{"compound": "IrRhAl2", "space_group": "Fm-3m", "method": "PBEsol+DMFT", "calculated bandgap energy [eV]": 0.00}
{"compound": "LuAg₄ (100) surface", "space_group": "I4/m", "system": "9.9 Å thick layer", "method": "r2SCAN+SOC", "calculated bandgap energy [eV]": 0.00}
{"compound": "W₈Cr", "space_group": "I4/mmm", "method": "r²SCAN", "calculated bandgap energy [eV]": 0.00}
{"compound": "AlAsO₄", "space_group": "P2₁", "method": "r2SCAN+D4", "calculated bandgap energy [eV]": 5.07}
{"compound": "ScNiAl (10-10) surface", "space_group": "P-62m", "system": "11.8 Å thick layer", "method": "PBEsol", "calculated bandgap energy [eV]": 0.00}
{"compound": "Al2PAs", "space_group": "I-42d", "system": "(110) surface, 3.9 Å film", "method": "HISS", "calculated bandgap energy [eV]": 3.18}
{"compound": "NbPd (101) surface", "space_group": "P4/mmm", "system": "11.5 Å thick layer", "method": "r²SCAN", "calculated bandgap energy [eV]": 0.00}
{"compound": "Rb₂MnI₆", "space_group": "Fm-3m", "method": "HISS", "calculated bandgap energy [eV]": 0.00}
{"compound": "La3NTeSe", "space_group": "P21/m", "system": "(110) surface, 3.8 Å film", "method": "HSE06", "remark": "doubtful: the gap is so narrow that the bands may be crossed or inverted", "calculated bandgap energy [eV]": 0.13}
{"compound": "Zr₂O (11-20) surface", "space_group": "P-3m1", "system": "6.5 Å thick layer", "method": "r2SCAN+rVV10", "calculated bandgap energy [eV]": 0.00}
{"compound": "LaCo2GeN", "space_group": "Cmcm", "method": "HSE06", "remark": "doubtful: the cell isn't fully relaxed", "calculated bandgap energy [eV]": 0.00}
{"compound": "Si₂GeSn (100) surface", "space_group": "Ama2", "system": "d_slab = 12.1 Å, hydrogen termination", "method": "HSE06", "calculated bandgap energy [eV]": 1.25}
{"compound": "IrAu₂Zn₅", "space_group": "Fmmm", "method": "PBEsol", "calculated bandgap energy [eV]": 0.00}
{"compound": "IrRh₂Al₃ (101) surface", "space_group": "P4/mmm", "system": "11.3 Å thick layer", "method": "HSE12", "calculated bandgap energy [eV]": 0.00}
{"compound": "Ca₂AsI (11-20) surface", "space_group": "R-3m", "system": "6.5 Å thick layer", "method": "AM05", "calculated bandgap energy [eV]": 0.96}
{"compound": "MgAg₃", "system": "(0001) slab, thickness ≈ 7 Å, Cd substituted for the outermost Ag", "method": "PBEsol", "calculated bandgap energy [eV]": 0.00}
{"compound": "NiPSe₃", "space_group": "R-3", "system": "ultrathin sheet, 1L nanosheet", "method": "HSE06+D3", "remark": "not the ground state", "calculated bandgap energy [eV]": 1.77, "lab value": "bulk NiPSe3 (C2/m): optical gap = 1.2 eV"}
{"compound": "Fe₃Pt₂Ni (110) surface", "space_group": "P4/mmm", "system": "3.7 Å thick layer", "method": "PBEsol", "calculated bandgap energy [eV]": 0.00}
{"compound": "TiVO₄ (001) surface", "space_group": "P2₁/m", "system": "17.9 Å thick layer", "method": "PBEsol+DMFT", "calculated bandgap energy [eV]": 0.75}
{"compound": "HfNb₃In₂", "space_group": "P1", "method": "HSEsol", "calculated bandgap energy [eV]": 0.00}
{"compound": "RhTeBr", "space_group": "P2₁/m", "system": "ultrathin sheet, 1L nanosheet", "method": "r2SCAN+rVV10", "calculated bandgap energy [eV]": 0.69}
{"compound": "Hf₂SeTe₃", "space_group": "Pm", "system": "ultrathin sheet, 1L nanosheet", "method": "HISS", "remark": "doubtful", "calculated bandgap energy [eV]": 0.59}
{"compound": "KICl₂ (001) surface", "space_group": "C2/c", "system": "4.3 Å thick layer", "method": "r2SCAN+D3(BJ)-ATM+SOC", "calculated bandgap energy [eV]": 2.83}
{"compound": "AuCu₄ (010) surface", "space_group": "Immm", "system": "7.1 Å thick layer", "method": "r2SCAN+D4", "calculated bandgap energy [eV]": 0.00}
{"compound": "AgSn2Sb", "space_group": "R-3m", "system": "(11-20) surface, 6.3 Å film", "method": "SCAN+rVV10", "calculated bandgap energy [eV]": 0.00}
{"compound": "Sc₅PtNi₄ (101) surface", "space_group": "P4/mmm", "system": "9.3 Å thick layer", "method": "r²SCAN", "calculated bandgap energy [eV]": 0.00}
{"compound": "CaAs₂", "space_group": "P2₁/m", "method": "HSE06", "calculated bandgap energy [eV]": 0.00}
{"compound": "ScTiSi", "system": "(001) slab, thickness ≈ 7 Å, indices referred to the ordered cell, Y substituted for the outermost Sc", "method": "PBEsol", "calculated bandgap energy [eV]": 0.00}
{"compound": "La3Ga5SnO14", "space_group": "P321", "method": "evGW0@r2SCAN", "calculated bandgap energy [eV]": 5.69, "lab value": "band gap = 4.6 eV (UV-vis absorption edge)"}
{"compound": "Ti₅Se₄", "space_group": "I4/m", "method": "HSEsol", "calculated bandgap energy [eV]": 0.00}
{"compound": "Sc₂Se₃ (100) surface", "space_group": "P2₁/m", "system": "13.0 Å thick layer", "method": "revTPSS", "calculated bandgap energy [eV]": 1.11, "lab value": "bulk Sc2Se3 (Fddd): band gap = 2.13 eV"}
{"compound": "CaAuZn₂", "space_group": "Cmcm", "method": "HSE06", "calculated bandgap energy [eV]": 0.00}